DFT results

compound & symmetry & system & theory & remark & result & expt. \\
\hline
AuCu3-type UPb$_3$ & - & - & GGA-PBEsol & not the ground state & lattice constant a 4.737 Å & a = 4.792 Å \\
ordered Mg$_{0.5}$Cd$_{0.5}$S & P-4m2 & neutral antisite Cd on the S sublattice, 32-atom supercell & RS-DDH & - & computed widest gap near the Fermi level 2.492 eV; computed gap between filled and empty levels 1.169 eV & - \\